Computed values

orthorhombic NiB (nickel monoboride) (#62) / RPA@r²SCAN / ΔH_f -0.1 eV per atom; vs experiment: NiB (orthorhombic, Cmcm): formation enthalpy -46.4 kJ/mol (298 K)
majindeite (Mg2Mo3O8), Mn_Mg defect (4-fold site), substitution level 1/4 / DFT-r2SCAN (remark: doubtful: the cells may differ in a second way, such as a distortion that only some of them made, so their differences needn't come from the stated change) / lattice constant a 5.755 angstrom / c 10.21 angstrom / mean dopant–neighbour distance over the 4 closest atoms 1.979 angstrom / lattice volume change on a per-atom basis -1.189 %
tetragonal CaMnRhP2(100) (#119), film 3.9 angstroms in thickness / MS-B86bl (remark: doubtful: it includes the strain energy of another functional's geometry) / surface formation energy 1.1 J/m²
cubic ScFe4Ga (#216), neutral V_Fe defect, 24-atom simulation cell, with respect to the elemental phases / DFT-r2SCAN / formation enthalpy 1.3 eV
monoclinic ordered In0.25Ga0.75Sb (#6), neutral Sb_In defect, 32-atom simulation cell, with respect to the elemental phases / DFT-HSE06 (remark: doubtful: it includes the strain energy of another functional's geometry) / formation enthalpy 1.9 eV
triclinic Hg5Zn2Se7 (#1), S_Se defect (site 2 of 4), substitution level 1/14 / DFT-r2SCAN / ΔE_sub 0.0 eV
cubic PdHg(110) (#198), film 11.0 angstroms in thickness / HSE12 (remark: doubtful: it includes the strain energy of another functional's geometry) / surface formation energy 0.8 J/m²
Sn4S5 (I4/m), (001) surface, 11.1 Å film / DFT-HSE06 / calculated band-gap energy 0.0 eV
tetragonal Mg2Sn5(100) (#127), film 5.2 angstroms in thickness / DFT-r2SCAN (remark: doubtful) / average DOS within approximately ±0.2 eV of the Fermi level 0.488 states/eV per atom
tetragonal MgTiCu4In2 (#123), Pd_Cu defect, substitution level 1/16 / DFT-r2SCAN / ΔE_sub -1.1 eV
tetragonal GdCuGa3 (#107) / PET-OMat-S (machine-learned potential) / cell volume per atom 18 A^3/atom; vs experiment: volume 17.87 Å³/atom (293 K, diffraction)
monoclinic ordered Mg0.6Zn0.4 (#12), Cd_Zn defect, substitution level 1/12 / vdW-DF-cx (remark: doubtful: it includes the strain energy of another functional's geometry) / ΔE_sub 0.1 eV
Ta2MoSi2 (P4/mbm) / DFT-PBEsol / average DOS within approximately ±0.4 eV of the Fermi level 0.590 states/eV per atom
orthorhombic Sc4Sb3Te (#65), Hf_Sc defect (next to 5 Sb and 1 Te), substitution level 1/16 / DFT-r2SCAN / lattice constant a 8.308 angstrom / lattice parameter b 11.76 angstrom / c 4.154 angstrom / mean dopant–neighbour distance over the 6 closest atoms 2.923 angstrom / lattice volume change on a per-atom basis -0.337 %
Mg6La2Si3 (P31m), neutral La vacancy, 66-atom cell, from the pure elements / AM05 (remark: doubtful: it includes the strain energy of another functional's geometry) / formation enthalpy 3.8 eV
tetragonal ordered Zr0.5Ti0.5O2(100) (#113), film 11.8 angstroms in thickness / DFT-PBEsol / ionization potential 7.4 eV
LaYInGa, (110)-oriented film, ca. 8 Å thick, outermost indium exchanged for tin / rev-vdW-DF2 / workfunction 3.8 eV
Ta4V3C7 (R-3m), Mn substituting for V (site 2 of 2), 11.1% Mn / DFT-r2SCAN / lattice constant a 3.083 angstrom / c 52.23 angstrom / mean dopant–neighbour distance over the 6 closest atoms 2.120 angstrom / lattice volume change on a per-atom basis 0.162 %
trigonal Hf4SnS7Se3 (#156) / r²SCAN+D3(BJ) / lattice constant a 3.675 angstrom / c 29.99 angstrom
RhNi3, (100)-oriented film, approximately 8 Å in thickness, {0001}-oriented in the parent hexagonal frame, palladium in place of the outermost nickel / DFT-HSE06 / average DOS within approximately ±0.2 eV of the Fermi level 0.368 states/eV per atom / spin polarisation in the vicinity of the Fermi level -12.09 % / largest local spin magnetic moment μ_spin 1.183 μ_B
hexagonal RbLiMoO4 (lithium rubidium molybdate) (#173) / DFT (LDA) (remark: doubtful: it includes the strain energy of another functional's geometry) / ΔH_f -2.4 eV per atom
monoclinic Y3Sc2SiTe5 (#12) / r²SCAN+SOC (remark: doubtful: it includes the strain energy of another functional's geometry) / ΔH_f -1.5 eV per atom
HgZn7SeTe7 (Pm), neutral Zn vacancy (site 7 of 7), 32-atom cell, from the pure elements / r²SCAN+SOC (remark: doubtful: it includes the strain energy of another functional's geometry) / formation enthalpy 2.0 eV
monoclinic Ag4Zn(001) (#12), film 9.0 angstroms in thickness / DFT-HSE06 (remark: doubtful: it includes the strain energy of another functional's geometry) / surface formation energy 1.0 J/m²
orthorhombic YIrGe(110) (#62), film 7.2 angstroms in thickness / TM / average DOS within approximately ±0.2 eV of the Fermi level 0.577 states/eV per atom
Ir4Bi4TeS3 (R3) / DFT-r2SCAN / harmonic mean of the directional hole effective masses 0.353 m₀ / enthalpy of mixing ΔH_mix from the P213 end members IrBiTe and IrBiS 46.56 meV/atom
orthorhombic Hf2Ir5Pt (#55), neutral H_i defect, calculated in a cell of 32 atoms / DFT-PBEsol / average DOS within approximately ±0.4 eV of the Fermi level 0.533 states/eV per atom
rhombohedral LaNiO3, substitutional vanadium impurity at the Ni site, substitution level 1/8 / DFT-r2SCAN (remark: doubtful) / average DOS within approximately ±0.4 eV of the Fermi level 0.108 states/eV per atom
rhombohedral CaIrO3 (calcium iridate) (#148) / PBEsol+SOC / net magnetic moment μ 0.1 Bohr magnetons per atom; vs experiment: CaIrO3 (Cmcm): saturation moment per atom 0.008 μB (polycrystal, 5 K, SQUID magnetometry)
monoclinic Pd5Te(110) (#12), film 9.2 angstroms in thickness / vdW-DF-cx / workfunction 4.9 eV
rhombohedral Pd2AuBi4 (#166), neutral V_Pd defect, 28-atom simulation cell, with respect to the elemental phases / DFT-r2SCAN / formation enthalpy 1.0 eV
hexagonal NbSe2 (niobium(IV) selenide) (#194) / HISS / average DOS within approximately ±0.4 eV of the Fermi level 0.512 states/eV per atom